Simulation summary

crystal; symmetry; theory; average volume per atom [Å3/atom]; expt.
monoclinic C14H8N2; P2_1/c, monoclinic; r²SCAN+rVV10; 9.3; volume 9.84 Å³/atom (150 K, diffraction)